We ran HSE06+D3(BJ) on bromine in Fmmm (P = 2 GPa) and found that its volume per atom is 30 A^3/atom. Experimentally, Br (Cmce) at ambient pressure has a volume of 31.89 Å³/atom (5 K, diffraction).
We ran HSEsol on NbNiPt in C2/c (+3% biaxial strain in the (001) plane) and found that its volume per atom is 14 A^3/atom.
We ran BEEF-vdW on YMnIr2Al intermetallic in I-4m2, no. 119 (remark: not the ground state) and found that its volume per atom is 18 A^3/atom.
When Ge5SiN8 in R-3m is calculated with PET-MAD-S 1.6 (machine-learned potential), the volume per atom is 10 A^3/atom.
When LaAlSe2 in Pmn21 is calculated with HSE06 hybrid DFT, the volume per atom is 24 A^3/atom.
We ran DFT (PBEsol) on nitratine (sodium nitrate) and found that its volume per atom is 12 A^3/atom. In experiments on it, the volume is 12.48 Å³/atom (293 K, diffraction).
When Cu<sub>2</sub>Ga<sub>2</sub>ScY in P-3m1 (P = 9 GPa) is calculated with r2SCAN meta-GGA, the volume per atom is 16 A^3/atom.
When Ag<sub>2</sub>HgS<sub>3</sub>SeSn in Cm is calculated with BEEF-vdW, the volume per atom is 27 A^3/atom.
We ran r2SCAN meta-GGA on CoSn2 in I4/mcm (+1.5% uniaxial strain along [110]) and found that its volume per atom is 18 A^3/atom. Measurements on unstrained CoSn2 (I4/mcm) find a volume of 18.42 Å³/atom (diffraction).
When hexagonal diamond silicon is calculated with DFT (PBEsol), the volume per atom is 20 A^3/atom. Experiment gives Si (Fd-3m) a volume of 20.02 Å³/atom (300 K, diffraction).
When HfSe<sub>2</sub>Te<sub>2</sub>Zr in Cm (biaxially strained by +3% in the (100) plane) is calculated with rVV10, the volume per atom is 30 A^3/atom.
When Al<sub>4</sub>NiSi in P4/mmm is calculated with r2SCAN+rVV10, the volume per atom is 16 A^3/atom.
When Ag<sub>3</sub>Au<sub>3</sub>Zn<sub>4</sub> in C2/m is calculated with DFT (PBEsol), the volume per atom is 16 A^3/atom.
We ran HSE06 hybrid DFT on Pd<sub>5</sub>Ti<sub>3</sub> in P4/mmm (biaxially strained by -1.6% in the (110) plane) and found that its volume per atom is 15 A^3/atom.
We ran HSE06 hybrid DFT on Al<sub>2</sub>Ti in P6/mmm and found that its volume per atom is 16 A^3/atom. Measurements on Al2Ti (Cmmm) find a volume of 16.09 Å³/atom (diffraction).
When PbSe<sub>2</sub>Sn<sub>2</sub>Te in P3m1 is calculated with rev-vdW-DF2, the volume per atom is 31 A^3/atom.